{"formula": "ScHf₂TiN₄", "sg": "Cmmm", "case": "spin-orbit: if heavy", "xc": "Ziman's formula (on r2SCAN's electron-phonon coupling, with PBEsol's spin-orbit correction)", "relative increase in electron-phonon resistivity with temperature at 300 K in r²SCAN (spin-orbit correction included, if any) [% per K]": 0.437}
{"formula": "Si₁₆C₁₇", "sg": "P31m", "xc": "r²SCAN", "ρ [g/cm3]": 3.23, "decomposition energy (negative if stable) [meV/atom]": 49, "crystal binding energy relative to isolated atoms [eV/atom]": 6.43}
{"formula": "Mn₂TiO₆", "sg": "P4₂/mnm", "case": "temperature: 300", "xc": "r²SCAN", "four-phonon scattering fraction for heat-carrying modes at 300 K from the Boltzmann transport equation with r2SCAN [%]": 5.5, "Λ_50 at 300 K (phonon BTE, r2SCAN) [nm]": 55.3}
{"formula": "K₂Se₅ (potassium pentaselenide)", "sg": "Cmcm", "xc": "r2SCAN+rVV10", "theoretical Kane energy E_P of the lowest direct interband transition [eV]": 0.00}
{"formula": "B1 hafnium nitride", "xc": "r²SCAN", "bulk resistivity at room temperature [micro-ohm cm]": 15.6, "experiment": "resistivity 33 μΩ cm (rock-salt, bulk, approximate)"}
{"formula": "Al₂Si₂O₇", "sg": "C2/c", "case": "temperature: 300", "xc": "r²SCAN", "κ_L,c(300 K) from DFT (r2SCAN) + phonon BTE [W/mK]": 23.39}
{"formula": "Hf3ZrNb2Al2", "sg": "Pm", "xc": "r²SCAN", "formation energy per atom [eV/atom]": -0.24}
{"formula": "Ca₇Ge₄Cl₂₈", "sg": "P-1", "xc": "r2SCAN+rVV10", "V/N [A^3/atom]": 29.6}
{"formula": "Zr₃Nb₃C", "sg": "Fd-3m", "xc": "r²SCAN", "ρ [g/cm3]": 7.34, "decomposition energy (negative if stable) [meV/atom]": 102, "crystal binding energy relative to isolated atoms [eV/atom]": 6.50, "density of states at the Fermi level [per eV per atom]": 1.30}
{"formula": "TiV₂O₇", "sg": "C2", "xc": "r2SCAN+U", "electronic part of the relative permittivity (ε_el)": 4.78, "frequency of the lowest-lying optical mode [cm-1]": 103, "highest phonon frequency at Γ with the non-analytical term correction [cm-1]": 1039, "maximum refractive index n over all polarization directions": 2.33, "max. principal BEC of Ti [e]": 8.67}
{"formula": "RbAsOF2", "sg": "P212121", "xc": "r²SCAN", "V/N [A^3/atom]": 17.7}
{"formula": "K2CaTe2", "sg": "I41/acd", "xc": "r2SCAN+rVV10", "total magnetic moment per atom [Bohr magnetons per atom]": 0.00}
{"formula": "ZnAlGeN₃", "sg": "C222", "case": "temperature: 300", "xc": "Boltzmann equation in r2SCAN", "avg. lattice thermal conductivity (LTC) at 300 K with the r2SCAN meta-GGA [W/mK]": 63.4, "300 K lattice thermal conductivity (LTC) in the lowest-κ direction from r2SCAN Boltzmann transport calculations [W/mK]": 55.74, "ratio of largest to smallest principal lattice thermal conductivity at 300 K from the phonon Boltzmann equation at the r²SCAN level": 1.22, "r2SCAN Boltzmann-equation mean phonon linewidth relative to frequency at 300 K [%]": 0.38, "wave-like tunneling fraction of the lattice thermal conductivity at 300 K from the Boltzmann transport equation with r2SCAN [%]": 0.29}
{"formula": "La₂BiTe₃", "sg": "P-4m2", "case": "spin-orbit: if heavy", "xc": "the bands' velocities (r2SCAN, with PBEsol's spin-orbit correction)", "ħω_p (r2SCAN, incl. any SOC correction) [eV]": 4.08}
{"formula": "Sc₁₀TaNb₉O₄₀", "sg": "C2", "xc": "r²SCAN", "V/N [A^3/atom]": 11.9}
{"formula": "BaAl₂O₄ (barium aluminate)", "sg": "P-31m", "xc": "r2SCANh", "theoretical direct band gap [eV]": 5.99, "ρ [g/cm3]": 4.21, "decomposition energy (negative if stable) [meV/atom]": 10, "experiment": "BaAl2O4 (P63): band gap 5.8 eV (approximate), density 3.99 g/cm³"}
{"formula": "ZnTa2O6", "sg": "R3", "xc": "r2SCANh", "total magnetic moment per atom [Bohr magnetons per atom]": 0.00}
{"formula": "Sc₃HfN₄", "sg": "C2/m", "xc": "r²SCAN", "current spin polarization (I_maj − I_min)/(I_maj + I_min) [%]": 0.00, "lowest Drude plasma frequency in any crystal direction [eV]": 4.42, "maximum directional plasma frequency ω_p,max [eV]": 4.98, "resistivity–MFP product [10⁻¹⁶ Ω m²]": 17.7, "ρ × λ (best axis) [10⁻¹⁶ Ω m²]": 16.3, "ρλ along the worst axis [10⁻¹⁶ Ω m²]": 20.8}
{"formula": "Sr₃W₂O₇", "sg": "I4/mmm", "xc": "r²SCAN", "modulus of rigidity (G) [GPa]": 73, "E [GPa]": 190}
{"formula": "Ga₃AlO₆", "sg": "R-3", "xc": "r²SCAN", "ρ [g/cm3]": 5.74, "decomposition energy (negative if stable) [meV/atom]": 56, "crystal binding energy relative to isolated atoms [eV/atom]": 5.25}
{"formula": "nickeline (NiAs)", "sg": "P63/mmc", "case": "spin-orbit: if heavy", "xc": "phonons alone in r2SCAN, at 300 K", "resistivity due to electron-phonon scattering at 300 K [micro-ohm cm]": 14.68, "r2SCAN electron mean free path at 300 K, including any spin-orbit correction [nm]": 6.3, "experiment": "resistivity 34 μΩ cm (powder, 300 K, four-lead)"}
{"formula": "LiAl (lithium aluminide)", "sg": "Pmma", "case": "spin-orbit: if heavy", "xc": "r²SCAN", "logarithmic average phonon frequency ω_log [meV]": 25.4, "λ⟨ω²⟩ (r2SCAN, with any SOC correction) [meV²]": 242}
{"formula": "Hf3Be2C4", "sg": "Pnnm", "xc": "r²SCAN", "ρ [g/cm3]": 9.93, "decomposition energy (negative if stable) [meV/atom]": 268, "crystal binding energy relative to isolated atoms [eV/atom]": 6.93, "density of states at the Fermi level [per eV per atom]": 0.02}
{"formula": "HoPt₇Ge₂", "sg": "I4/mmm", "xc": "linear response in r2SCAN", "electron-phonon coupling constant λ": 0.18}
{"formula": "MgCd₂As₂", "sg": "P4₂/nmc", "xc": "r2SCAN+rVV10", "modulus of rigidity (G) [GPa]": 22, "E [GPa]": 59}
{"formula": "Sc2GeS5", "sg": "P-1", "xc": "r²SCAN", "ρ [g/cm3]": 3.08, "decomposition energy (negative if stable) [meV/atom]": 63}
{"formula": "Y₇ScO₁₂", "sg": "C2/c", "xc": "r²SCAN", "modulus of rigidity (G) [GPa]": 67, "E [GPa]": 176}
{"formula": "ScV3B8", "sg": "P6/mmm", "case": "(10-14) surface", "xc": "r²SCAN", "work function Φ [eV]": 4.39}
{"formula": "Al4GeSiTe2", "sg": "I-42m", "xc": "HSE06", "theoretical band gap [eV]": 0.94}
{"formula": "Ca₄Nd₂Sn₂CO", "sg": "P4/mmm", "case": "(100)-oriented surface", "xc": "r²SCAN", "surface energy γ [J m⁻²]": 0.96}
{"formula": "Ca₂V₂O₇ (calcium pyrovanadate)", "sg": "P2₁/c", "xc": "r2SCAN+U", "V/N [A^3/atom]": 14.8}
{"formula": "Ta3SiC", "sg": "Cmcm", "case": "(150) surface", "xc": "r²SCAN", "surface energy γ [J m⁻²]": 2.41}